Simulation summary

Task: estimate the mBEEF result for ordered Mg0.4Hg0.6O (space group I4/mmm).
Answer: calculated band gap 0.00 eV

Q: What does LDA give for CsScS2 (space group P63/mmc) (uniaxial strain ∥ [1-100]: -1.5%)?
A: The lowest optical phonon at the zone centre (negative if imaginary) is 54.59 cm⁻¹.

Task: estimate the HSE result for Mn (space group R-3m) (external pressure of 5 GPa).
Answer: volume 10.0 Å³ per atom
As measured, Mn (I-43m) at ambient pressure has a volume of 12.20 Å³/atom (diffraction).

Task: estimate the WC result for Au3BiSe4 (space group C2/m).
Answer: density of states within about 0.2 eV of the Fermi level 0.286 states/eV per atom

Task: estimate the PET-OMat-S (machine-learned potential) result for MgLa2InN (space group P4/mmm) (remark: without LO-TO splitting).
Answer: top optical phonon 303 cm⁻¹

Q: What does MACE-MPA-0 (machine-learned potential) give for FeRuRhGe (space group F-43m)?
A: The bulk modulus is 239 GPa.

Q: What does BEEF-vdW give for MgLaAuZn (space group Imm2)?
A: The volume is 23.4 Å³ per atom.

Task: estimate the HSE06+D3 result for Ag2TeBr6 (space group R-3).
Answer: calculated band gap 3.07 eV